Computed values

[DFT (PBE)] Hf₅Ge₃ (P6₃/mcm), under biaxial strain of -1.5% in the (101̄0) plane: average volume per atom = 19 A^3/atom
[PET-MAD-S 1.6 (machine-learned potential)] TaNbAsP (Imm2), -1.5% uniaxial strain parallel to [100]: average volume per atom = 17 A^3/atom
[DFT (PBEsol)] ilmenite-type LiNbO3 (R-3): average volume per atom = 11 A^3/atom; vs observed: volume = 11.26 Å³/atom (diffraction)
[MACE-MPA-0 (machine-learned potential)] HfZr₂GeO₈ (C222): average volume per atom = 14 A^3/atom
[MACE-MPA-0 (machine-learned potential)] ZrCrN₂ (P4/mmm): average volume per atom = 11 A^3/atom
[PBE+U] BaCd2V2O8 (R-3): average volume per atom = 15 A^3/atom
[EAM (force field)] Ti₃Mo₃Co₇ (R3m), under biaxial strain of +0.75% in the (112̄0) plane: average volume per atom = 14 A^3/atom
[DFT (PBE)] ordered InP₀.₅Sb₀.₅ (P3m1): average volume per atom = 31 A^3/atom
[DFT (PBEsol)] ilmenite-type NaNbO3 (R-3): average volume per atom = 13 A^3/atom; vs observed: volume = 12.83 Å³/atom (diffraction)
[PBEsol+D3] In₂GaP₃ (Imm2): average volume per atom = 23 A^3/atom
[GFN1-xTB (tight binding)] CuBr2 (C2/m), -1.6% biaxial strain in the (001) plane (remark: doubtful: it relaxed to a cell whose proportions differ from the given one's by over 8%): average volume per atom = 24 A^3/atom; vs observed: unstrained CuBr2 (C2/m): volume = 25.58 Å³/atom (293 K, diffraction)
[PBE+D3(BJ)] NaBiS₂ (R3̄m): average volume per atom = 23 A^3/atom
[r²SCAN+D3(BJ)] SiPCl (P1), -0.8% uniaxial strain parallel to [001]: average volume per atom = 26 A^3/atom
[PBE+D3(BJ)] ordered HfSe₁.₅Te₀.₅ (P2₁/m): average volume per atom = 25 A^3/atom
[PBE+D3] rock-salt AgCl (Fm3̄m): average volume per atom = 21 A^3/atom; vs observed: volume = 21.33 Å³/atom (diffraction)
[SevenNet-0 (machine-learned potential)] ordered Ta₀.₅Nb₀.₅Re (C2/m): average volume per atom = 16 A^3/atom
[DFT (PBE)] In3AlAs4 (Pmm2): average volume per atom = 28 A^3/atom
[DFT (PBE)] RbLuSe₂ (R3̄m): average volume per atom = 30 A^3/atom; vs observed: volume = 29.06 Å³/atom (153 K, diffraction)
[PET-OMat-S (machine-learned potential)] B20 CoGe (P2₁3): average volume per atom = 12 A^3/atom
[MACE-MPA-0 (machine-learned potential)] Mg₂LaTaO₆ (R3̄), under biaxial strain of +2% in the (0001) plane: average volume per atom = 14 A^3/atom
[DFT (LDA)] TiPtNi₂Si₄ (Pm): average volume per atom = 13 A^3/atom
[PBE+U] Sr3FeNb2O9 (P-3m1): average volume per atom = 13 A^3/atom
[DFT (PBEsol)] HfCo₂Cu (P3m1): average volume per atom = 13 A^3/atom
[DFT (PBE)] Sr3Cd (Fm-3m): average volume per atom = 42 A^3/atom